LaSi2 in P42/mmc was studied in r²SCAN, where its bulk modulus equals 82 GPa.
Bi2PtTe4 in R-3m was studied in r²SCAN+D4, where its bulk modulus equals 37 GPa.
In4ON3 in P-43m was studied in r²SCAN+rVV10, where its bulk modulus equals 130 GPa.
Mo3C2H in Immm was studied in r²SCAN, where its bulk modulus equals 294 GPa.
Zr8N7 in P4/mmm was studied in r²SCAN, where its bulk modulus equals 238 GPa.
HfZrO2 in P321 was studied in r²SCAN, where its bulk modulus equals 218 GPa.
LiNbO3 in Pna21 was studied in r²SCAN, where its bulk modulus equals 69 GPa. When LiNbO3 (R3c) is measured, the bulk modulus is 112 GPa.
MgMnTeO6 in P312 was studied in r²SCAN+U, where its bulk modulus equals 135 GPa.
Within r²SCAN+rVV10, MgCdTe2 in I-42d is found to have a bulk modulus of 40 GPa.
Hf3Ti2SnB8 in P3m1 was studied in GGA-PBEsol, where its bulk modulus equals 219 GPa.
MnAlSi in P4/nmm was studied in r²SCAN, where its bulk modulus equals 187 GPa.
Ti5Si3 in I4/mcm was studied in GGA-PBEsol, where its bulk modulus equals 153 GPa. Experimentally, Ti5Si3 (P63/mcm) has a bulk modulus of 140 GPa (single crystal, Hill average of elastic constants measured by resonance).